Calculated properties

compound  symmetry  case  functional  remark  result  experimental value
La3InSn3 intermetallic  P-1  neutral missing La atom (v_La) (7-fold site), relative to the pure elements, supercell of 28 atoms  r²SCAN  -  energy of formation 2.94 eV  -
chalcopyrite-type ZnGeP2  -  Pd on the Zn site (Pd_Zn), 1 out of 8  HSE06  -  calculated widest band gap in the vicinity of the Fermi level 1.238 eV; calculated gap between the highest occupied and lowest unoccupied levels 0.000 eV  undoped ZnGeP2 (chalcopyrite, I-42d): band gap = 2.2 eV (0 K, direct)
Hg2Zn4SeTe5  Cm  neutral missing Zn atom (v_Zn) (site 3 of 4), relative to the pure elements, supercell of 36 atoms  HSE06  doubtful: it includes the strain energy of another functional's geometry  energy of formation 3.21 eV  -
Ru3CuAl2 intermetallic  P-3m1  (10-10) face, 7.3-Å-thick slab  r²SCAN  -  surface energy γ 2.26 J m⁻²  -
Ir12Cu12Al23Ga intermetallic  Cmm2  -  r²SCAN  -  density of electronic states g(E) within roughly 0.4 eV on either side of the Fermi level 0.088 states/eV per atom  -
ScHf3Ir12 intermetallic  P4/mmm  neutral He interstitial (He_i), cell size N_atoms = 32  r²SCAN  -  density of electronic states g(E) within roughly 0.4 eV on either side of the Fermi level 0.700 states/eV per atom  -
CsNaPb2Br6  R3  neutral Br vacancy (site 2 of 2), 30-atom cell  optB86b-vdW  -  calculated widest band gap in the vicinity of the Fermi level 1.773 eV; calculated gap between the highest occupied and lowest unoccupied levels 0.481 eV  -
Cu2NiAsS4  I-42m  -  HSE06  -  calculated VBM–CBM gap 0.00 eV  -
yttrium osmium silicide (YOs2Si2)  I4/mmm  (100) face, 4.1-Å-thick slab  r2SCAN+SOC  doubtful: it includes the strain energy of another functional's geometry  surface energy γ 2.48 J m⁻²  -
copper antimonide (Cu5Sb)  C2/m  -  SevenNet-0 (machine-learned potential)  without LO-TO splitting  ω_max(Γ) 204 cm⁻¹  -
Ti4As3  I-43d  neutral Ti vacancy, 28-atom cell  r²SCAN  -  average outward breathing displacement of the defect's nearest neighbours -0.020 Å; maximum host-atom displacement 0.082 Å  -
Sr4Cd2BiSb3  Cm  -  MACE-MPA-0 (machine-learned potential)  -  GH 15.27 GPa; Hill-averaged Young's modulus 38.46 GPa; highest Gamma-point phonon wavenumber of the calculated cell 140.3 cm⁻¹; Sr2CdSb2–Sr2CdBi2 mixing energy (Cmc21 endmembers as reference) -0.154 meV/atom; ν_VRH 0.260; vL (polycrystal) 2.901 km/s  -
RhIn2 intermetallic  Fm-3m  (111) face, 10.9-Å-thick slab  PBEsol  -  workfunction 4.13 eV  -
NdNi2Sb2  P4/nmm  -  HSE06  -  calculated VBM–CBM gap 0.00 eV  -
Ca2Pb intermetallic  Pnma  (100) face, 7.4-Å-thick slab  vdW-DF2  doubtful: the gap is so narrow that the bands may be crossed or inverted  calculated smallest direct gap 0.074 eV  bulk Ca2Pb (Pnma): band gap = 0.46 eV (temperature dependence of resistivity)
cadmium mercury sulfide (Cd2HgS3)  P63mc  neutral missing Cd atom (v_Cd) (site 2 of 2), relative to the pure elements, supercell of 36 atoms  vdW-DF-cx  doubtful: it includes the strain energy of another functional's geometry  energy of formation 3.83 eV  -
hafnium cobalt selenide (Hf6CoSe2)  P31m  -  PBEsol  -  density of electronic states g(E) within roughly 0.4 eV on either side of the Fermi level 0.601 states/eV per atom  -
Co2Zn2Ga intermetallic  P4/mbm  (100) face, 8.8-Å-thick slab  HISS  doubtful  workfunction 4.09 eV  -
Ti2W5 intermetallic  R-3m  -  optB88-vdW  -  density of electronic states g(E) within roughly 0.4 eV on either side of the Fermi level 0.858 states/eV per atom  -
lead tin selenide (Pb4SnSe5)  Immm  (100) face, 4.3-Å-thick slab  AM05  -  electron affinity χ 3.10 eV  -
tantalum sulfide (TaS2)  R-3m  Al on the Ta site (Al_Ta), 1 out of 8  PET-MAD-S 1.6 (machine-learned potential)  doubtful: it includes the strain energy of another functional's geometry  substitution energy 0.51 eV  -
strontium titanium cobalt oxide (Sr4TiCoO8)  Cmmm  neutral O interstitial (O_i), cell size N_atoms = 28  PBEsol  doubtful  net spin magnetization integrated over the cell 2 μB  -
In3Al2P3As2  Imm2  neutral Al vacancy (next to 2 As and 2 P), 30-atom cell, from the pure elements  PBEsol  -  energy of formation 4.31 eV  -
Ca2Pd3  P4/mbm  -  r2SCAN+SOC  doubtful  density of electronic states g(E) within roughly 0.2 eV on either side of the Fermi level 0.321 states/eV per atom  -
Ru2Co3 intermetallic  C2/m  (100) face, 7.2-Å-thick slab  mBEEF  -  workfunction 4.71 eV  -
(100)-oriented La2YNi2B2N3 surface  I4/mmm  7.3-Å-thick slab  r²SCAN  -  surface energy γ 1.62 J m⁻²  -
scandium indium nitride (Sc4InN3)  P63/mmc  neutral missing N atom (v_N) (site 2 of 2), cell size N_atoms = 48  r²SCAN  -  density of electronic states g(E) within roughly 0.4 eV on either side of the Fermi level 0.295 states/eV per atom  -
Ag2BiSbSe4  Imma  -  HSE06  -  calculated VBM–CBM gap 0.65 eV  -
lead tin sulfide (PbSnS2)  R3m  Ge on the Sn site (Ge_Sn), 1 out of 7  MS-B86bl  doubtful: it includes the strain energy of another functional's geometry  substitution energy 0.44 eV  -
VPd2Ag intermetallic  P4/mmm  (110) face, 9.8-Å-thick slab  PBEsol  -  surface energy γ 1.79 J m⁻²  -
Rb3PtO4  I4/mmm  -  r²SCAN  -  cell parameter a 6.554 Å; lattice constant c 7.308 Å  -
Chevrel-phase NaMo6Se8  -  neutral missing Mo atom (v_Mo), cell size N_atoms = 30  r2SCAN+D3(BJ)-ATM  -  density of electronic states g(E) within roughly 0.4 eV on either side of the Fermi level 0.466 states/eV per atom  -